DFT results

AlMo₄W (C2/m, no. 12), under biaxial strain of +2% in the (001) plane, other dimensions fixed by r²SCAN => density of states within about 0.2 eV of the Fermi level 0.540 states/eV per atom, mean in-plane stress, positive in tension 10.46 GPa
Co₇Zr (P6̄m2, no. 187) by BLYP (remark: doubtful: it includes the strain energy of another functional's geometry) => formation energy 0.0 eV per atom
ScTi2NbO7 (Cmcm), on the lattice of Lu2ScNbO7 by optPBE-vdW => magnetic moment 0.2 μB per atom
Co₈NbW₃ (P4̄m2, no. 115) by r²SCAN => lattice constant a 4.730 Å, lattice constant c 6.703 Å, density 12.35 g/cm³, mean distance to the nearest neighbour 2.486 Å
gallium vanadate (Cmcm, no. 63) by MACE-MPA-0 (machine-learned potential) => volume 12 Å³ per atom
D024 Pt₃Ti (P6₃/mmc, no. 194), -1% (0001) biaxial strain by MEAM (force field) => volume 15 Å³ per atom; vs lab value: unstrained Pt3Ti (P-3m1): volume = 14.61 Å³/atom (diffraction)
SSe₄TeW₃ (Cm, no. 8) by HSE06+D3(BJ) => calculated band gap 1.4 eV
InS₂Sc₄Se (P2/m, no. 10) by r²SCAN => volume 20 Å³ per atom
BSe (R-3m) by rev-vdW-DF2 => electron effective mass 0.32 electron masses
Au₄Ca₂Ga₃Mg (P4̄m2, no. 115) by PBEsol => formation energy -0.6 eV per atom
ScNbMnFe (P42/mmc) by PET-OMat-S (machine-learned potential) => shear modulus (Hill average) 60.99 GPa, Young's modulus (Hill average) 161.8 GPa, elastic constant C11 234.5 GPa, elastic constant C12 129.0 GPa, elastic constant C13 99.60 GPa, elastic constant C33 269.9 GPa
Ag₂Bi₂S₃Se₃Sr₂ (Pm, no. 6) by M05 => calculated band gap 2.9 eV
Ge₃NiRh₂ (P3̄m1, no. 164) by PET-OMat-S (machine-learned potential) (remark: without LO-TO splitting) => highest zone-center phonon 188 cm⁻¹
Br₄Cs₃Rb (Im3̄m, no. 229) by rev-vdW-DF2 => formation energy -2.1 eV per atom
HfN₄V₂Zr (R3m, no. 160) by PBEsol => volume 10 Å³ per atom
As₂HfSb₂Zr₃ (P6̄m2, no. 187) by PBEsol => formation energy -1.0 eV per atom
Ag₂AlBa₄Zn (C2, no. 5) by PBEsol => calculated band gap 0.0 eV
tungsten ditelluride (P6̄m2, no. 187), -1.5% (0001) biaxial strain by LDA => calculated band gap 0.9 eV; vs lab value: WTe2 (1T', 6-layer polytype): band gap = 0.06 eV (quantum spin Hall monolayer on bilayer graphene/6H-SiC, scanning tunneling spectroscopy)
Xe (Im-3m), at 1.5 GPa by HSE06+D3 => lattice constant a 4.703 Å, density 4.192 g/cm³, mean distance to the nearest neighbour 4.073 Å; vs lab value: Xe (fcc, Fm-3m) at ambient pressure: density = 3.78 g/cm³
O₆Sc₂SnZn (R3, no. 146) by PBEsol => elastic Debye temperature 513.5 K
Ag₃Cu₂Lu₆Zn (I4mm, no. 107) by r²SCAN (remark: without LO-TO splitting) => highest zone-center phonon 135 cm⁻¹
BaCdNaSb (F4̄3m, no. 216) by PBEsol => shear modulus (Hill average) 12.22 GPa, Young's modulus (Hill average) 31.97 GPa, elastic constant C11 44.89 GPa, elastic constant C12 19.21 GPa, elastic constant C44 11.83 GPa
CoCu₅Pd₃Pt (Pmm2, no. 25) by MACE-MPA-0 (machine-learned potential) => formation energy 0.0 eV per atom
CsCuF4 (P4/mmm) by SevenNet-0 (machine-learned potential) => lowest optical phonon at the zone centre (negative if imaginary) 60.73 cm⁻¹